PBEsol gives GaN (+1.5% biaxial strain in the (0001) plane) (remark: without LO-TO splitting) a highest zone-center phonon of 665 cm-1. In experiments on unstrained GaN (P63mc), the highest zone-centre phonon is 692 cm⁻¹ (300 K, inelastic x-ray scattering).
PBEsol predicts that Li2MgPb [P63/mmc] (-1.2% biaxial strain in the (10-10) plane) has a calculated band gap of 0.0 eV.
PBEsol gives K2MnCoF6 [P4/mmm] (remark: not the ground state) a density of states within about 0.2 eV of the Fermi level of 0.542 states/eV per atom, a spin polarisation near the Fermi level of -72.41 %, a shear modulus (Hill average) of 28.67 GPa, a Young's modulus (Hill average) of 76.14 GPa, an elastic constant C11 of 120.6 GPa and an elastic constant C12 of 60.02 GPa.
PBE gives Mn [Fmmm] (at 20 GPa) a volume of 10 Å³/atom. Experiment gives Mn (I-43m) at ambient pressure a volume of 12.20 Å³/atom (diffraction).